compound & symmetry & method & remark & cell volume per atom [Å³/atom] & experiment \\
\hline
Br6 Ge1 Sc1 Tl1 & P312, No. 149 & HSE06 & - & 35.6 & - \\
Ir3 Ni1 Pt2 & P-1, No. 2 & HSE06 & - & 13.9 & - \\
As1 B4 P1 Sb2 & R3m, No. 160 & r2SCAN & - & 15.4 & - \\
Au1 La2 Pt2 & P4/mbm, No. 127 & PBEsol & - & 23.0 & - \\
HfTi2Cu4Si4 & Imm2 & PET-OMAD-S (machine-learned potential) & - & 13.7 & - \\
Ag1 Au1 Cl5 Cs2 F1 & Fmm2, No. 42 & PBEsol & - & 27.1 & - \\
ordered MgAs1.75P0.25 & P1, No. 1 & r2SCAN & - & 26.4 & - \\
ordered SrSe0.8Te0.2 & I4/m, No. 87 & MACE-MPA-0 (machine-learned potential) & - & 32.5 & - \\
Ge1 Li4 Pb2 S4 Se4 Sn1 & P2, No. 3 & r2SCAN & - & 23.3 & - \\
As1 P1 & P2/m, No. 10 & rVV10 & - & 21.7 & - \\
Ir3Sn4 & P-1 & r2SCAN & - & 20.2 & - \\
Al3 Ga1 Mg2 Pt4 & Pmm2, No. 25 & r2SCAN & - & 16.6 & - \\
Hf5 P2 Zn2 Zr1 & Cm, No. 8 & GAM & doubtful: it relaxed to a cell whose proportions differ from the given one's by over 8% & 19.2 & - \\
Hf1 Sc1 Ti1 Zr5 & Amm2, No. 38 & r2SCAN & - & 22.6 & - \\
Bi1 Cd2 Sb3 Sr4 & Cm, No. 8 & HSE06 & - & 34.4 & - \\
Ag3 Au1 In4 O8 & R-3m, No. 166 & r2SCANh & - & 14.6 & - \\
As2 Ba1 Fe1 Mn1 & I-4m2, No. 119 & PBEsol & doubtful & 19.8 & - \\
Al2 As2 Ga1 In1 P2 & Pmm2, No. 25 & GFN1-xTB (tight binding) & - & 22.8 & - \\
ordered Sn0.5Si0.5 & Cm, No. 8 & PBEsol & - & 26.6 & - \\
Ca1 N1 Rh1 Si1 & P4/nmm, No. 129 & MACE-MPA-0 (machine-learned potential) & - & 15.7 & - \\
C1 Ga1 Zr2 & R-3m, No. 166 & PET-OMAD-S (machine-learned potential) & - & 16.5 & - \\
Cd2 Mg1 Y2 Zn2 & C2/m, No. 12 & GAM & - & 23.4 & - \\
Mg1 O3 V1 & Cmcm, No. 63 & PET-OMat-S (machine-learned potential) & - & 14.5 & Mg1 O3 V1 (Cmmm): volume 13.88 Å³/atom (diffraction) \\
Ag2 Au3 In2 & C2/m, No. 12 & PET-MAD-S 1.6 (machine-learned potential) & - & 18.8 & - \\